DFT results

According to DFT (PBE), Cu1 Ni1 (space group P4/nmm, tetragonal) (remark: doubtful: it includes the strain energy of another functional's geometry) has a formation energy per atom of 0.0 eV per atom. At the DFT (PBE) level, a neutral In antisite on the P site in WZ indium phosphide (36-atom supercell, In-rich conditions) (remark: doubtful) shows a formation energy E_f of 2.0 eV. Experiment gives TiSi2 (Fddd) a work function of 3.95 eV. According to DFT (PBE), the (001) surface of C54 TiSi2 (space group Fddd) (10.7 Å film) has a work function of 3.7 eV. According to DFT (PBEsol), the (100) surface of MnCoAs (space group Pmm2) (5.3 Å film) has an avg. NN distance r_NN of 2.350 angstrom, a distance between the top and bottom atomic planes of the slab of 3.991 angstrom and a minimum nearest-neighbour distance of 2.281 angstrom. In the lab, TlInSe2 (I4/mcm) shows a band gap of 1.21 eV (single crystal, indirect). At the HSE06@PBE level, tetragonal TlInSe2 (space group I4/mcm) shows a theoretical band gap E_g of 0.9 eV. According to HSE06@PBE, a (11-20)-oriented Al1 B1 N2 surface (space group P3m1, trigonal) (10.0 Å thick) has an electron affinity of 2.1 eV. In experiments on Mo2 S3 Se1 (alloy, P63/mmc), the optical gap is 1.79 eV (1 layer, photoluminescence). According to hybrid DFT (HSE06), Mo2 S3 Se1 (space group Pmn21, orthorhombic) has a theoretical largest energy gap near the Fermi level of 1.246 eV and a theoretical energy gap between occupied and unoccupied states of 1.246 eV. According to DFT (PBE), a (001)-oriented C3 Nb2 Ta1 surface (space group Immm, orthorhombic) (14.3 Å thick) has an avg. NN distance r_NN of 2.187 angstrom, a distance between the top and bottom atomic planes of the slab of 12.65 angstrom and a minimum nearest-neighbour distance of 2.091 angstrom. According to PET-OMat-S (machine-learned potential), a (100)-oriented Ca1 O6 Sr1 Ti2 surface (space group I-42m, tetragonal) (10.8 Å thick) has a surface energy of 0.8 J m-2. In experiments on HfSi2 (Cmcm), the work function is 4.51 eV (298 K). At the DFT (PBEsol) level, a (001)-oriented ZrSi2-type hafnium disilicide surface (7.3 Å thick) shows a work function of 4.3 eV. According to DFT (PBE), B2 RuAl (space group Pm-3m) has a density of electronic states g(E) within roughly 0.2 eV on either side of the Fermi level of 0.766 states/eV per atom and a Fermi-surface average of v_F of 5.735 10⁵ m/s. According to optB88-vdW, a (010)-oriented Si3 Sn1 surface (space group Fmm2, orthorhombic) (19.3 Å film with H-terminated surfaces) has an electron affinity of 4.0 eV.